## KLi$_2$Bi (Pmmn)
rVV10 results
Debye characteristic temperature from elastic data: 176.2 K

## W2CuPt (Pmmm)
HSE06 results
DOS within ~0.2 eV of E$_F$: 0.380 states/eV per atom
average band velocity magnitude at E$_F$: 6.518 10⁵ m/s

## AuGaSn (F$\bar{4}$3m)
LDA (VWN) results
DOS within ~0.2 eV of E$_F$: 0.349 states/eV per atom
average band velocity magnitude at E$_F$: 10.52 10⁵ m/s

## CdO (Pm$\bar{3}$n)
r2SCAN results
remark: without LO-TO splitting
top zone-centre optical mode: 559 1/cm
lab value: CdO (rocksalt, Fm-3m): highest zone-centre phonon = 262 cm⁻¹ (infrared measurements)